- byströmite (MgSb2O6): hybrid DFT (HSE06) calculated E_g 3.27 eV [experiment: optical gap = 4.3 eV (powder, optical)]
- Sr5InAl5 (P-6m2): hybrid DFT (HSE06) calculated E_g 0.00 eV
- Ba17MnCr12S36 (P1): hybrid DFT (HSE06) calculated E_g 1.58 eV
- YBi15Nb16O64 (P1): hybrid DFT (HSE06) calculated E_g 3.84 eV
- D024 TiPd3 (P63/mmc): DFT (r2SCAN) calculated E_g 0.00 eV
- Na3Ca2BiO6 (Fddd): hybrid DFT (HSE06) calculated E_g 3.35 eV
- MnSb3C8N8H20F24 (P1): hybrid DFT (HSE06) calculated E_g 1.76 eV
- Ag4Hg3Sn2Se9 (P1): DD-RSH-CAM with spin-orbit coupling calculated E_g 1.16 eV
- cubic double perovskite Ba2YBiO6: r2SCAN+rVV10 calculated E_g 2.90 eV
- β-MgMoO4 (C2/m): DD-r2SCANH with spin-orbit coupling calculated E_g 6.83 eV [experiment: optical gap = 4.97 eV (the energy at which the edge's Urbach tails converge, from 100 to 500 K, by optical absorption, on a single crystal)]
- RuAsSe (P21/c): hybrid DFT (HSE06) calculated E_g 1.23 eV
- Ho12Si5S28 (P1): hybrid DFT (HSE06) (remark: 4f levels left out) calculated E_g 2.72 eV
- Mg2Ti3O8 (P63mc): hybrid DFT (HSE06) calculated E_g 4.48 eV
- InAsS (P21/m): hybrid DFT (HSE06) calculated E_g 0.00 eV
- Lu(SeO3)F (P21/c): hybrid DFT (HSE06) calculated E_g 5.94 eV
- YInTe2 (R-3m): hybrid DFT (HSE06) calculated E_g 0.23 eV